DFT results

Rb2SnF6 (P-3m1, no. 164) was studied in GGA-PBE, where its atomic volume equals 18.2 A^3/atom.
NbOsCo3Cu3 (P-4m2, no. 115) was studied in GGA-PBEsol, where its density equals 11.25 g/cm3, its average nearest-neighbor distance ⟨d_NN⟩ equals 2.553 Å, its unit cell dimension a equals 3.625 Å, its unit-cell parameter c equals 7.305 Å and its average Os-site bond length (12 nearest neighbors) equals 2.556 Å.
Within r²SCAN, Al3NP2 (P3m1) (+3% biaxial strain in the (0001) plane) is found to have a lowest zone-center optical phonon frequency (negative if imaginary) of 103.8 cm-1.
shandite Co3Sn2S2 ((11-20) biaxial strain, ε = -2%) was studied in GGA-PBEsol, where its strain perpendicular to the (11-20) plane equals 1.766 %.
Within LDA, Cd8Se3Te5 (Pm, no. 6) (Pm atomic arrangement with 46% mixed pairs) is found to have an atomic volume of 30.9 A^3/atom.
PdNi (C2/m, no. 12) was studied in MACE-MPA-0 (machine-learned potential), where its atomic volume equals 13.3 A^3/atom.
Within r²SCAN, TiWGe2 (Pmm2, no. 25) is found to have an atomic volume of 15.6 A^3/atom.
Ge3Sn (P21/m, no. 11) ((001) biaxial strain, ε = -0.8%) was studied in r²SCAN, where its theoretical E_gap equals 0.00 eV.
Within GGA-PBE, Ge3SSe2 (Immm, no. 71) (remark: without LO-TO splitting) is found to have an ω_max(Γ) of 177 cm-1.
KCaCl3 (Pm-3m) was studied in optB88-vdW, where its electron effective mass equals 0.45 m_e.
Within PET-OMat-S (machine-learned potential), L12 PtNi3 (pressure: 6 GPa) is found to have a lowest zone-center optical phonon frequency (negative if imaginary) of 159.1 cm-1.
MnP-type IrSi (Pnma, no. 62) was studied in LDA, where its average DOS within approximately ±0.4 eV of the Fermi level equals 0.366 states/eV per atom.
As measured, unstrained ZrTiO4 (orthorhombic, Pbcn) has a density of 5.06 g/cm³. Within GGA-PBE, ZrTiO4 (P21212, no. 18) ((010) biaxial strain, ε = -1.5%) is found to have a unit cell dimension a of 4.694 Å, a lattice constant b of 5.201 Å, a unit-cell parameter c of 5.618 Å, a density of 4.917 g/cm3, an average nearest-neighbor distance ⟨d_NN⟩ of 1.961 Å and a minimum first-shell distance around Zr of 2.028 Å.
AuAg9In2 (Cmmm, no. 65) was studied in GGA-PBE, where its formation energy from the elements equals -0.04 eV atom⁻¹.
Within MACE-MPA-0 (machine-learned potential), CrCuSeTe (P3m1) (+0.8% uniaxial strain along [0001]) is found to have an E_strain of 0.168 meV atom⁻¹ and a uniaxial stress (+ tensile, − compressive) of 0.344 GPa.
CoRhAl6 (P-6m2, no. 187) was studied in PET-OMat-S (machine-learned potential), where its lowest zone-center optical phonon frequency (negative if imaginary) equals 95.16 cm-1.
WC-type TaAs ((0001) biaxial strain, ε = -1.5%) was studied in GGA-PBE, where its average DOS within approximately ±0.2 eV of the Fermi level equals 0.127 states/eV per atom, its E_strain equals 6.056 meV atom⁻¹ and its mean in-plane normal stress in the tension-positive convention equals -3.646 GPa.
Hf2TiVO8 (Cm) (+1% biaxial strain in the (100) plane) was studied in SevenNet-0 (machine-learned potential), where its E_strain equals 1.802 meV atom⁻¹ and its mean in-plane normal stress in the tension-positive convention equals 2.147 GPa.
In the lab, Y2CoGa8 (P4/mmm) shows a = 4.226, c = 11.04 Å (Ho2CoGa8 type). Within LDA, Y2CoGa8 (P4/mmm, no. 123) is found to have a unit cell dimension a of 4.124 Å, a unit-cell parameter c of 10.86 Å, a density of 7.144 g/cm3, an average nearest-neighbor distance ⟨d_NN⟩ of 2.687 Å, a minimum first-shell distance around Co of 2.417 Å and a longest Co–neighbour distance in the first coordination sphere of 2.417 Å.
Within GGA-PBEsol, thortveitite-type In2Si2O7 ((001) biaxial strain, ε = +2%) is found to have a longest Si–neighbour distance in the first coordination sphere of 1.648 Å and a strain perpendicular to the (001) plane of -2.204 %.
Li4TaFe3O8 (P2, no. 3) was studied in r²SCAN, where its theoretical band gap on the k-point mesh, which may exceed the true gap (0 if below 0.1 eV) equals 0.00 eV.
Within GGA-PBE, NaAgClBr (R3m, no. 160) ((0001) biaxial strain, ε = +2%) is found to have a lowest zone-center optical phonon frequency (negative if imaginary) of 50.87 cm-1 and a one-third of the trace of the high-frequency dielectric tensor of 3.626.
L12 Pd3Fe ((001) biaxial strain, ε = -2.4%) was studied in PET-OMat-S (machine-learned potential), where its atomic volume equals 14.4 A^3/atom.
CuFe7C2 (P4/mmm, no. 123) was studied in AM05 (remark: doubtful), where its Fermi-level density of states equals 0.566 states/eV per atom.
Y2InN3 (P-3m1, no. 164) was studied in LDA (remark: without LO-TO splitting), where its ω_max(Γ) equals 575 cm-1.
TaNbO5 (I4mm) was studied in r²SCAN, where its formation energy from the elements equals -2.86 eV atom⁻¹.
Within SevenNet-l3i5 (machine-learned potential), ScCu3In2O6 (C2/m, no. 12) (uniaxial [010] strain of +0.5%) is found to have an atomic volume of 13.8 A^3/atom.
Within GGA-PBE, In2AsSb (R-3m, no. 166) ((10-10) biaxial strain, ε = +2%) is found to have an atomic volume of 26.9 A^3/atom.
As measured, unstrained InSb (F-43m) has a highest zone-centre phonon of 184.8 cm⁻¹. Within PBE+D3, wurtzite InSb (P63mc) (+1.6% uniaxial strain along [1-100]) (remark: without LO-TO splitting) is found to have an ω_max(Γ) of 173 cm-1.
Within HSE, Cd4Mn2Se3Te3 (Pm, no. 6) ((001) biaxial strain, ε = -1.2%) is found to have a theoretical E_gap of 1.26 eV.
damiaoite (PtIn2) ((001) biaxial strain, ε = -1%) was studied in r²SCAN (remark: without LO-TO splitting), where its ω_max(Γ) equals 142 cm-1.
Within PBE+U, LiRu4Co3O12 (Im-3) is found to have a unit cell dimension a of 7.463 Å.